* RbBiSe2 (R-3m): DD-PBE0 calculated direct band gap 2.024 eV
* InCu$_5$F$_8$ (No. 82): HSE (remark: doubtful) calculated direct band gap 1.858 eV
* Au$_8$SF$_6$ (No. 148): mTASK calculated direct band gap 0.699 eV
* SrGa2O4 (C2), on the lattice of SrAl2O4: r²SCAN calculated direct band gap 3.817 eV
* PbLaSbO$_6$ (No. 149): r²SCAN calculated direct band gap 2.827 eV
* HgMgBe$_2$Se$_4$ (No. 82): SOGGA11-X calculated direct band gap 4.355 eV
* Zn$_2$CdSTe$_2$ (No. 119), +3% strain applied along the [001] axis: DD-PBE0 calculated direct band gap 1.515 eV
* In2AlN3 (P-3m1), -2.4% biaxial strain in the (0001) plane, other dimensions held: GGA-PBEsol calculated direct band gap 1.461 eV
* SrBi2Sc2O7 (R32): DD-r2SCANH calculated direct band gap 6.125 eV
* MgSnSe3 (R-3): HSE calculated direct band gap 1.087 eV
* SiP (No. 160): r²SCAN calculated direct band gap 2.242 eV [experiment: SiP (Cmc21): band gap 1.71 eV]
* Zn$_3$Mg$_3$S$_2$Te$_4$ (No. 156), in the Cd$_3$Zn$_3$S$_2$Te$_4$ lattice: HSE calculated direct band gap 1.412 eV
* Mg$_3$HgS$_2$Te$_2$ (No. 160): M05-2X calculated direct band gap 3.074 eV
* CaO (P63/mmc): HSE calculated direct band gap 4.425 eV [experiment: CaO (phase not stated): smallest direct gap 6.88 eV (2 K, at X)]
* Cu$_2$GeS$_2$Te (No. 44), -1% strain applied along the [010] axis: HSE12s calculated direct band gap 1.484 eV
* Sr$_5$Sb$_2$OTe (No. 123): DD-RSH-CAM+SOC calculated direct band gap 1.524 eV